First-principles data

According to HSE06+D3(BJ), Sb(Se) (site 6 of 6) in monoclinic In7GaTe2Se6 [Pm] (1-in-12 replacement) has a calculated widest gap near the Fermi level of 0.463 eV and a calculated gap between filled and empty levels of 0.000 eV. As measured, ZrSSe (alloy, P-3m1) has a band gap of 1.32 eV (optical absorption). At the rVV10 level, monoclinic ZrSSe [Pm] shows a calculated widest gap near the Fermi level of 0.365 eV and a calculated gap between filled and empty levels of 0.365 eV. According to HSE, rhombohedral ordered ZnS0.6Se0.4 [R3m] has a calculated widest gap near the Fermi level of 2.619 eV and a calculated gap between filled and empty levels of 2.619 eV. At the HSE level, BaN3Cl [P21/m] shows a calculated widest gap near the Fermi level of 5.415 eV and a calculated gap between filled and empty levels of 5.415 eV. At the HISS level, cubic Be3ZnSe4 [P-43m] shows a calculated widest gap near the Fermi level of 3.907 eV and a calculated gap between filled and empty levels of 3.907 eV. Experimentally, WO3 (P21/c) has a band gap of 2.6 eV (n-type). According to r2SCAN0, Co substituting for W (site 1 of 2) in monoclinic WO3 [P21/c] (1 in 8) has a calculated widest gap near the Fermi level of 3.716 eV, a calculated gap between filled and empty levels of 3.716 eV, a net spin moment of the cell of 3 μB and a largest spin moment on one atom of 0.764 μB. According to HSE, rhombohedral Mg2GaAl3O8 [R3m] has a calculated widest gap near the Fermi level of 5.470 eV and a calculated gap between filled and empty levels of 5.470 eV. When undoped Ba3V2O8 (rhombohedral, R-3m) is measured, the optical gap is 4.0 eV (fundamental absorption boundary, optical absorption). At the vdW-DF-cx level, Ir substituting for V in Ba3V2O8 [R-3m] (1 in 8) shows a calculated widest gap near the Fermi level of 1.704 eV and a calculated gap between filled and empty levels of 1.274 eV. Experiment gives undoped ZnSiP2 (chalcopyrite, I-42d) a band gap of 2.07 eV (pseudodirect). At the DD-RSH-CAM level, Mg substituting for Zn in chalcopyrite ZnSiP2 [I-42d] (1 in 8) (remark: doubtful) shows a calculated widest gap near the Fermi level of 1.965 eV. At the GGA-PBEsol level, Ni(Li) in tetragonal FrLiWO4 [I-4] (1-in-4 replacement) (remark: doubtful: the cell isn't fully relaxed) shows a calculated widest gap near the Fermi level of 0.832 eV and a calculated gap between filled and empty levels of 0.832 eV. In the lab, As2S5 (amorphous) shows an optical gap of 2.2 eV (optical absorption edge). According to GW (G0W0 from r2SCAN), monoclinic As2S5 [C2/c] has a calculated widest gap near the Fermi level of 2.360 eV and a calculated gap between filled and empty levels of 2.360 eV. At the AM05 level, a neutral Te vacancy (site 2 of 5) in Hg2Zn4SeTe5 [P3m1] (48-atom cell) shows a calculated widest gap near the Fermi level of 0.474 eV and a calculated gap between filled and empty levels of 0.474 eV.